Within LAK, PtNi3 (Cmmm, No. 65) is found to have an average DOS within approximately ±0.2 eV of the Fermi level of 0.546 states/eV per atom, a mean magnitude of the group velocity on the Fermi surface of 4.357 10⁵ m/s, a spin polarisation of the electronic states near the Fermi level of -45.48 % and a highest spin magnetic moment among all atomic sites of 0.978 μB.
An isolated sheet of MoSnS2Se2 was studied in LDA, where its average DOS within approximately ±0.2 eV of the Fermi level equals 0.587 states/eV per atom.
Ga2AlN2As (P3m1, No. 156) (under uniaxial strain of +3.6% in the [11-20] direction, other dimensions fixed) was studied in PBE, where its average DOS within approximately ±0.2 eV of the Fermi level equals 0.119 states/eV per atom, its energy relative to the unstrained structure equals 9.182 meV/atom and its tension-positive uniaxial stress equals 5.785 GPa.
Rh (Fm-3m, No. 225) was studied in PBEsol, where its average DOS within approximately ±0.2 eV of the Fermi level equals 1.306 states/eV per atom, its mean magnitude of the group velocity on the Fermi surface equals 6.115 10⁵ m/s, its G_VRH equals 172.5 GPa, its Young's modulus E in the Hill approximation equals 432.2 GPa, its elastic stiffness coefficient c11 equals 464.3 GPa and its elastic stiffness coefficient c12 equals 205.1 GPa. In experiments on Rh (Fm-3m), the shear modulus is 148.9 GPa (polycrystal, 293 K), the Young's modulus is 386 GPa (293 K, 99% purity), the C11 is 413 GPa (single crystal) and the C12 is 193.5 GPa (single crystal, 300 K).
AlVSi2S2 (P4mm, No. 99) was studied in PBE, where its average DOS within approximately ±0.2 eV of the Fermi level equals 0.583 states/eV per atom.
Within PBEsol, Mn2PtNi5 (Pmmm) (+1% uniaxial strain along [100]) is found to have an average DOS within approximately ±0.2 eV of the Fermi level of 1.059 states/eV per atom, a spin polarisation of the electronic states near the Fermi level of 12.67 %, a highest spin magnetic moment among all atomic sites of 3.118 μB, an energy relative to the unstrained structure of 0.556 meV/atom and a tension-positive uniaxial stress of 1.793 GPa.
NbMoNi6 (P-6m2, No. 187) was studied in r²SCAN, where its average DOS within approximately ±0.2 eV of the Fermi level equals 0.670 states/eV per atom.
Within r²SCAN+rVV10, Ti2MoRu3Si3 (Amm2, No. 38) is found to have an average DOS within approximately ±0.2 eV of the Fermi level of 0.703 states/eV per atom.
Within RPBE, ZrVMoSi6 (P2, No. 3) ((001) plane strained biaxially by +1.6%, remaining dimensions unchanged) is found to have an average DOS within approximately ±0.2 eV of the Fermi level of 0.380 states/eV per atom.
CdMn3Te4 (P-3m1, No. 164) (at 1.5 GPa) was studied in optB86b-vdW (remark: doubtful), where its average DOS within approximately ±0.2 eV of the Fermi level equals 0.331 states/eV per atom and its spin polarisation of the electronic states near the Fermi level equals 10.24 %.
AgInSSe (P3m1, No. 156) (in the AuInSSe lattice) was studied in LDA (remark: doubtful: the k-mesh, or the interpolation on it, may be too coarse), where its average DOS within approximately ±0.2 eV of the Fermi level equals 0.278 states/eV per atom.
Within revPBE, GaVGe2 (R3m, No. 160) is found to have an average DOS within approximately ±0.2 eV of the Fermi level of 0.703 states/eV per atom and a mean magnitude of the group velocity on the Fermi surface of 4.305 10⁵ m/s.